DFT results

With HSE06 hybrid DFT, we obtain for orthorhombic Ga3Ti2Zn in Cmmm, orthorhombic (uniaxial [100] strain of -1.5%) a V/N of 15.2 A^3/atom. With B1WC, we obtain for tetragonal GeK2MgS4 in I-42m, tetragonal a V/N of 23.2 A^3/atom. Calculations on hexagonal AlTiZn in P63/mmc, hexagonal (uniaxial [1-100] strain of -1%) with HSE06 hybrid DFT yield a V/N of 15.3 A^3/atom. With MS2, we obtain for cubic BaO3Zr in Pm-3m, cubic a V/N of 14.8 A^3/atom. When it is measured, the volume is 14.73 Å³/atom (diffraction). With PET-OMat-S (machine-learned potential), we obtain for Sc3Ag3Te2Se4 in C2/m a V/N of 23.6 A^3/atom. Calculations on monoclinic Ag2BiO6P in C2/m, monoclinic with HSE06 hybrid DFT yield a V/N of 14.3 A^3/atom. With r2SCAN meta-GGA, we obtain for orthorhombic Ba2CaOP2Sr in Immm, orthorhombic a V/N of 27.2 A^3/atom. Calculations on rhombohedral Ba3O9W2 in R-3m, rhombohedral with r2SCAN meta-GGA yield a V/N of 14.2 A^3/atom. Experiment gives Ba3O9W2 (R-3c) a volume of 14.77 Å³/atom (diffraction). Calculations on Ag2LiSbTe4 in I-42m with DFT (PBEsol) yield a V/N of 32.1 A^3/atom. With DFT (PBEsol), we obtain for orthorhombic CoMoTiW in Imm2, orthorhombic a V/N of 14.3 A^3/atom. With DFT (PBEsol), we obtain for monoclinic Ni4Pd3Pt in Cm, monoclinic (ISPIN = 1) a V/N of 12.7 A^3/atom. With HSE06+D3, we obtain for hexagonal Cl2FLa in P63/mmc, hexagonal a V/N of 24.4 A^3/atom.